Simulation summary

The (001) surface of BaCaSn (No. 62) (d_slab = 19.1 Å) was studied in PBEsol+D3(BJ), where its IP equals 1.50 eV.

Within WC, a (001) film of Sr2SbBr (~10 Å thick ({100} of the parent cubic lattice)) is found to have an IP of 3.78 eV.

Within r2SCAN50, Rb2As2SSe3 (P1) is found to have a calculated widest band gap in the vicinity of the Fermi level of 4.596 eV and a calculated gap between the highest occupied and lowest unoccupied levels of 4.596 eV.

Within r²SCAN, the Ag_Ir defect in YIrAl4Si2 (No. 123) (substituted fraction x = 1/4) is found to have an energy of substitution of 3.64 eV.

The Ag_Pd defect (12-fold site) in SrPd6Si4 (No. 187) (substituted fraction x = 1/18) was studied in PET-OMat-S (machine-learned potential), where its energy of substitution equals 1.39 eV.

A neutral S vacancy (site 4 of 4) in Ag2SbAlS4 (P1) (32-atom cell, from the pure elements) was studied in LDA (remark: doubtful: it includes the strain energy of another functional's geometry), where its formation energy equals 1.81 eV.

Ag3SnSb (P21/m) was studied in r²SCAN, where its calculated band-gap energy equals 0.00 eV.

Within r2SCAN+rVV10, the Si_Ga defect in Ag2GaAlO4 (No. 82) (substituted fraction x = 1/4) is found to have an energy of substitution of -2.74 eV.

A (100) film of YMn2GeSi (~8 Å thick, outermost Mn replaced by Re) was studied in AM05, where its electronic density of states near the Fermi level (within about 0.2 eV) equals 0.820 states/eV per atom.

The (100) surface of YNiP2 (No. 119) (d_slab = 5.7 Å) was studied in LDA, where its work function Φ equals 4.11 eV.

The (100) surface of TiPd7 (I4/mmm) (5.8 Å film) was studied in PET-OMAD-S (machine-learned potential), where its surface energy equals 1.92 J/m².

Nb4Mo3Ru (No. 47) was studied in PBEsol, where its volume equals 16.1 Å3/atom.

Within PBEsol, a (010) film of Hf3Ti2In (~13 Å thick ({110} of the parent tetragonal lattice), outermost Ti replaced by Zr) is found to have a net spin moment of 0.09 Bohr magnetons per atom.

Within PBEsol, LuPtSn (No. 189) is found to have an enthalpy of formation of -1.08 eV/atom.

The S_O defect in eulytite (bismuth orthosilicate) (substituted fraction x = 1/24) was studied in HSE06, where its calculated widest band gap in the vicinity of the Fermi level equals 4.696 eV and its calculated gap between the highest occupied and lowest unoccupied levels equals 4.696 eV. In experiments on undoped Bi4Si3O12 (I-43d), the optical gap is 4.35 eV (single crystal, transmission cut-off wavelength).

The (10-10) surface of ScNi2Sb (No. 194) (d_slab = 10.9 Å) was studied in SG4, where its electronic density of states near the Fermi level (within about 0.2 eV) equals 0.680 states/eV per atom.